crystal  space group  functional  volume [Å³ per atom]  measured
ZrAs2S6  P42/m  r2SCAN  27.8  -
V2HfH4  #88  PBE  8.3  -
BiSbTe3  #12  PBE+D3(BJ)  32.6  -
TiGeSi  #22  PET-OMat-S (machine-learned potential)  15.2  -
Ni2CdO4  #227  PET-OMat-S (machine-learned potential)  11.6  -
SnSiC2  #115  PET-OMat-S (machine-learned potential)  13.2  -
CrCsAsPTe7  #1  PBE  41.1  -
InAgCs2Br5Cl  #107  MACE-MPA-0 (machine-learned potential)  34.7  -
Co2MoNbSi2  #31  SevenNet-l3i5 (machine-learned potential)  13.0  -
clinoenstatite-type magnesium metagermanate  -  rigid-ion Morse (force field)  11.6  volume = 10.88 Å³/atom (293 K, diffraction)
NiPdCo2  #166  MACE-MPA-0 (machine-learned potential)  12.3  -
orthorhombic tridymite (silica)  #20  PBE  15.7  volume = 15.08 Å³/atom (diffraction)
VSe2 (vanadium diselenide)  #164  PBE+D3(BJ)  18.8  -
Mo (molybdenum)  -  revPBE  15.9  volume = 15.58 Å³/atom (diffraction)
Hg3CdSe2Te2  #35  MACE-MPA-0 (machine-learned potential)  33.9  -
TiV2HfO8  #35  PBE  11.0  -